Within r2SCAN+rVV10, rhombohedral LiNbCl6 (R-3, no. 148) is found to have a ΔE_f of -1.69 eV/atom.

Experimentally, ThRu (Cmcm) has a formation enthalpy of -121.8 kJ/mol (orthorhombic, 298 K). Within DFT (PBE), ThRu (Cmcm) is found to have a ΔE_f of -0.51 eV/atom.

orthorhombic Li2SiTe3 (Cmc21, no. 36) was studied in r2SCAN+rVV10, where its ΔE_f equals -0.61 eV/atom.

monoclinic PbBiO(PO4) (C2/m, no. 12) was studied in r2SCAN meta-GGA, where its ΔE_f equals -1.91 eV/atom.

hexagonal BaAgP (P63/mmc, no. 194) was studied in r2SCAN meta-GGA, where its ΔE_f equals -0.89 eV/atom.

In the lab, YOF (R-3m) shows a formation enthalpy of -1235 kJ/mol (powder, 298 K, oxide melt drop solution calorimetry). rhombohedral YOF (R-3m) was studied in r2SCAN+rVV10, where its ΔE_f equals -4.27 eV/atom.

rhombohedral AcCuO2 (R-3m, no. 166) was studied in r2SCAN meta-GGA, where its ΔE_f equals -2.46 eV/atom.

Experimentally, TiPd3 (P63/mmc) has a formation enthalpy of -260 kJ/mol. Within r2SCAN meta-GGA, L12 TiPd3 is found to have a ΔE_f of -0.65 eV/atom.

In the lab, MgHg2 (I4/mmm) shows a formation enthalpy of -60.5 kJ/mol (298 K, Knudsen effusion mass spectrometry). Within DFT (PBEsol), tetragonal MgHg2 (I4/mmm, no. 139) is found to have a ΔE_f of -0.22 eV/atom.

Measurements on Ba3(PO4)2 (R-3m) find a formation enthalpy of -992 kcal/mol (298 K). Within r2SCAN meta-GGA, Ba3(PO4)2 (R-3m) is found to have a ΔE_f of -3.15 eV/atom.

Experimentally, Na2SO4 (Fddd) has a formation enthalpy of -1387 kJ/mol, or -2.054 eV/atom (thenardite). Within r2SCAN meta-GGA, thenardite (Na2SO4) (Fddd, no. 70) is found to have a ΔE_f of -1.97 eV/atom.

cubic La4Rh6Pd7 (Im-3m, no. 229) was studied in r2SCAN meta-GGA, where its ΔE_f equals -0.53 eV/atom.

Within r2SCAN meta-GGA, trigonal BaZnO2 (P3121, no. 152) is found to have a ΔE_f of -2.26 eV/atom.

hexagonal PdBi (P63/mmc, no. 194) was studied in r2SCAN meta-GGA, where its ΔE_f equals -0.30 eV/atom.

Within r2SCAN+rVV10, 1T-Ta2CS2 (P-3m1, no. 164) is found to have a ΔE_f of -1.08 eV/atom.

Within r2SCAN meta-GGA, Sr6Sb2O11 (P1) is found to have a ΔE_f of -2.62 eV/atom.

Li2PdH (P3m1) was studied in r2SCAN meta-GGA, where its ΔE_f equals -0.34 eV/atom.

YNpO4 (R-3m) was studied in r2SCAN meta-GGA, where its ΔE_f equals -3.64 eV/atom.

monoclinic Ba2ZnPN (C2/m, no. 12) was studied in r2SCAN+rVV10, where its ΔE_f equals -0.86 eV/atom.

LiLuTe2 (I41/amd) was studied in r2SCAN+rVV10, where its ΔE_f equals -1.43 eV/atom.

palmierite-type Sr3V2O8 was studied in r2SCAN+rVV10, where its ΔE_f equals -3.18 eV/atom.

Ta2RuPtSn2 (P-4m2) was studied in r2SCAN meta-GGA, where its ΔE_f equals -0.47 eV/atom.

Within r2SCAN+U, LiCrGeO4 (Imma) is found to have a ΔE_f of -2.24 eV/atom.

Within r2SCAN+rVV10, orthorhombic Ta7Mo2In (Cmcm, no. 63) is found to have a ΔE_f of -0.05 eV/atom.

Within r2SCAN meta-GGA, orthorhombic La2Ir5B4 (Fmmm, no. 69) is found to have a ΔE_f of -0.81 eV/atom.

Experiment gives YPt (Pnma) a formation enthalpy of -208 kJ/mol (powder, direct synthesis calorimetry at 1473 K). Within r2SCAN meta-GGA, orthorhombic YPt (Cmcm, no. 63) is found to have a ΔE_f of -1.34 eV/atom.

Within r2SCAN meta-GGA, V3Cu11Sb2 (P4mm) is found to have a ΔE_f of 0.02 eV/atom.

Within r2SCAN meta-GGA, rhombohedral Ca2Pt3Ga (R-3m, no. 166) is found to have a ΔE_f of -1.05 eV/atom.

LaNi4Cd (P63mc) was studied in r2SCAN meta-GGA, where its ΔE_f equals -0.17 eV/atom.

tetragonal Hf5NiSb2 (I4/mcm, no. 140) was studied in r2SCAN meta-GGA, where its ΔE_f equals -0.50 eV/atom.

Within r2SCAN meta-GGA, hexagonal MnCu4In (P63mc, no. 186) is found to have a ΔE_f of -0.06 eV/atom.

Within r2SCAN meta-GGA, tetragonal ZrGeTe (I4/mmm, no. 139) is found to have a ΔE_f of -0.88 eV/atom.